Q: What does SevenNet-l3i5 (machine-learned potential) give for ordered MgS$_{0.2}$Te$_{0.8}$ (No. 160)?
A: The ΔH$_{f}$ is -0.9 eV per atom.

Task: estimate the PBE result for hcp Zn (+1% uniaxial strain parallel to [0001]).
Answer: average volume per atom 15 Å³ per atom
In the lab, unstrained Zn (P63/mmc) shows a volume of 15.21 Å³/atom (diffraction).

Q: What does r2SCAN give for PdLi2I6 (I4/mmm)?
A: The ΔH$_{f}$ is -0.6 eV per atom.

Q: What does SevenNet-0 (machine-learned potential) give for α-GeTe (No. 160) ((11$\bar{2}$0) plane strained biaxially by -0.5%)?
A: The elastic strain energy is 0.244 meV/atom and the mean in-plane stress σ$_{∥}$ (positive = tensile) is -0.282 GPa.

Task: estimate the PBEsol result for TaW$_{2}$Ge$_{3}$Si$_{3}$ (No. 8).
Answer: density ρ 10.86 g cm⁻³, mean nearest-neighbour (NN) spacing 2.630 Å, a-axis length 12.73 Å, lattice constant b 3.268 Å, c-axis lattice parameter 8.092 Å and interaxial angle β in the conventional cell 129.4 degrees

Q: What does PBEsol give for ordered Sn$_{0.2}$Si$_{0.8}$C (No. 119) ((100) plane strained biaxially by -1.5%) (remark: doubtful)?
A: The conduction-band effective mass is 0.37 m0.

Q: What does rev-vdW-DF2 give for Re2SSeTe2 (P3m1)?
A: The a-axis length is 3.398 Å, the c-axis lattice parameter is 13.10 Å, the density ρ is 9.363 g cm⁻³ and the mean nearest-neighbour (NN) spacing is 2.581 Å.

Task: estimate the SevenNet-l3i5 (machine-learned potential) result for ordered CuInS$_{1.5}$Se$_{0.5}$ (No. 5) (-1.5% biaxial strain parallel to (001), zero out-of-plane strain).
Answer: elastic strain energy 4.540 meV/atom and mean in-plane stress σ$_{∥}$ (positive = tensile) -2.215 GPa

Task: estimate the PBE+D3(BJ) result for S (No. 55).
Answer: calculated electronic band gap 0.0 eV
As measured, S (Fddd) has a band gap of 2.6 eV (300 K).

Q: What does PBE give for HfNb$_{4}$C$_{2}$N$_{3}$ (No. 166)?
A: The ΔH$_{f}$ is -0.9 eV per atom.

Task: estimate the PBE+D3(BJ) result for HfTe2 (P-3m1).
Answer: D(E) averaged from about 0.2 eV below to about 0.2 eV above E$_{F}$ 0.295 states/eV per atom and Fermi-surface average of v$_{F}$ 5.143 10⁵ m/s

Q: What does PBE give for FeNiO3 (R-3)?
A: The D(E) averaged from about 0.2 eV below to about 0.2 eV above E$_{F}$ is 0.619 states/eV per atom and the largest atomic spin magnetic moment is 1.297 μB.

Q: What does MACE-MPA-0 (machine-learned potential) give for ordered IrSi$_{0.25}$Ge$_{0.75}$ (No. 8)?
A: The lowest ω$_{opt}$(Γ) (< 0 if imaginary) is 45.49 cm^-1.

Task: estimate the MACE-MPA-0 (machine-learned potential) result for Y2RhZn (P4/mmm).
Answer: ΔH$_{f}$ -0.6 eV per atom

Q: What does r²SCAN+D3(BJ)-ATM give for orthorhombic La$_{2}$Ti$_{2}$O$_{7}$ (No. 36) ((010) plane strained biaxially by -1%)?
A: The calculated electronic band gap is 3.2 eV.
In experiments on unstrained La2Ti2O7 (monoclinic perovskite, P21), the band gap is 3.8 eV.

Task: estimate the GW (G₀W₀@PBE) result for LiNbO$_{3}$ (No. 99) (+1.12% shear deformation between [001] and [110]).
Answer: calculated electronic band gap 3.4 eV
Measurements on unstrained LiNbO3 (R3c) find a band gap of 4.0 eV (approximate).

Task: estimate the PBEsol result for Au$_{6}$CdZrSe$_{6}$ (No. 146) ((0001) plane strained biaxially by -0.75%).
Answer: a-axis length 7.647 Å, c-axis lattice parameter 19.84 Å, density ρ 9.219 g cm⁻³, mean nearest-neighbour (NN) spacing 2.536 Å, minimum first-shell distance around Cd 2.611 Å and longest center-to-vertex distance in the Cd coordination polyhedron 2.611 Å

Task: estimate the SevenNet-l3i5 (machine-learned potential) result for Li$_{2}$Lu (No. 227).
Answer: ΔH$_{f}$ 0.1 eV per atom

Q: What does PET-OMat-S (machine-learned potential) give for In2GaPSb2 (Imm2) (remark: without LO-TO splitting)?
A: The highest phonon wavenumber at q = 0 (without LO–TO splitting) is 287 cm^-1.

Q: What does PBE give for YVCoAu (Amm2) (at 10 GPa)?
A: The average volume per atom is 17 Å³ per atom.

Q: What does PBEsol give for CdSnS$_{2}$ (No. 25) (cell parameters taken from PbSnS$_{2}$) (remark: doubtful)?
A: The Fermi-surface average of v$_{F}$ is 5.922 10⁵ m/s.

Q: What does MEAM (force field) give for MnNi4 (I4/mmm)?
A: The C44 is 100.7 GPa, the Hill-averaged Poisson ratio is 0.307, the isotropic aggregate V$_{P}$ is 5.703 km s⁻¹, the polycrystalline transverse sound velocity is 3.012 km s⁻¹ and the Θ$_{D}$ (elastic) is 447.8 K.

Q: What does PBEsol give for SnSi5C2Ge4 (Cm) (+0.8% uniaxial strain along [100])?
A: The D(E) averaged from about 0.4 eV below to about 0.4 eV above E$_{F}$ is 0.075 states/eV per atom.

Task: estimate the rev-vdW-DF2 result for Al$_{2}$B$_{3}$N$_{4}$P (No. 8) (pressurized to 4.5 GPa).
Answer: average volume per atom 10 Å³ per atom